Simulation summary

Al3GaP3As (space group Pm) by r²SCAN -> volume 21.0 A^3/atom
ZnMg2S2Se (space group Cmc2_1) by r²SCAN -> volume 22.7 A^3/atom
Na2CAs2 (space group I4/mmm) by PBEsol -> volume 31.0 A^3/atom
C14H20CuF12N2O2 (space group P2/c) by r2SCAN+D4 -> volume 9.6 A^3/atom; vs experimental value: volume 10.31 Å³/atom (295 K, diffraction)
C20H16Br2 (space group P-1), biaxially strained by -0.75% in the (001) plane by r2SCAN+rVV10 -> volume 10.1 A^3/atom; vs experimental value: unstrained C20H16Br2 (P-1): volume 10.60 Å³/atom (133 K, diffraction)
tetragonal perovskite SRO (space group I4/mcm) by SevenNet-0 (machine-learned potential) -> volume 12.5 A^3/atom; vs experimental value: SrRuO3 (Pnma): volume 12.08 Å³/atom (diffraction)
W3Mo2 (space group Fmmm), +0.75% uniaxial strain along [001] by PBEsol -> volume 15.6 A^3/atom
SnNiRhLaSb (space group P4/nmm) by r²SCAN -> volume 20.7 A^3/atom
LaYO3 (lanthanum yttrium oxide) (space group R-3), biaxially strained by -1.5% in the (11-20) plane by r²SCAN -> volume 15.8 A^3/atom
Ga2MgSiAs4 (space group C2) by r²SCAN -> volume 23.1 A^3/atom
PbSe2 (lead diselenide) (space group Pbcn) by SCAN+rVV10 -> volume 30.6 A^3/atom
VWMo2Se5Te3 (space group Pm) by rev-vdW-DF2 -> volume 22.3 A^3/atom